{"compound": "GeO₆Ti₂", "space_group": "C222", "system": "-1.2% [100] uniaxial strain", "method": "CHGNet 0.3.0 (machine-learned potential)", "average volume per atom [Å³/atom]": 19.2}
{"compound": "Ag₂Cu₃NiSn₂", "space_group": "Pm", "method": "LDA", "average volume per atom [Å³/atom]": 14.5}
{"compound": "Ga2AlP3", "space_group": "P3m1", "method": "PET-OMat-S (machine-learned potential)", "average volume per atom [Å³/atom]": 20.9}
{"compound": "fcc Ni", "method": "r2SCAN", "average volume per atom [Å³/atom]": 10.5, "expt.": "volume = 10.94 Å³/atom (293 K, diffraction)"}
{"compound": "Heusler Co₂MnTi", "space_group": "Fm3̄m", "method": "PBE", "average volume per atom [Å³/atom]": 12.4}
{"compound": "ordered Ge₀.₈Si₀.₂", "space_group": "Imma", "system": "-3% (001) biaxial strain", "method": "Tersoff (force field)", "average volume per atom [Å³/atom]": 21.2}
{"compound": "La3Y3TaNbO14", "space_group": "P1", "system": "+0.8% biaxial strain in the (001) plane", "method": "PBEsol", "average volume per atom [Å³/atom]": 13.9}
{"compound": "beta-Sn", "space_group": "I4₁/amd", "system": "+2% (001) biaxial strain", "method": "PBEsol", "average volume per atom [Å³/atom]": 27.6, "expt.": "unstrained Sn (I41/amd): volume = 27.05 Å³/atom (diffraction)"}
{"compound": "monoclinic HfO₂", "system": "+1% [010] uniaxial strain", "method": "PBE", "average volume per atom [Å³/atom]": 11.8, "expt.": "unstrained HfO2 (P21/c): volume = 11.53 Å³/atom (diffraction)"}
{"compound": "2H-GaSb", "system": "pressure: 0.5 GPa", "method": "PBEsol", "average volume per atom [Å³/atom]": 28.2}
{"compound": "LaYAl2O6", "space_group": "I-42m", "system": "-1.2% uniaxial strain along [110]", "method": "SevenNet-0 (machine-learned potential)", "average volume per atom [Å³/atom]": 10.7}
{"compound": "ordered Cs₀.₅Li₀.₅CuCl₃", "space_group": "I4̄m2", "system": "pressure: 1.5 GPa", "method": "PBEsol", "average volume per atom [Å³/atom]": 21.4}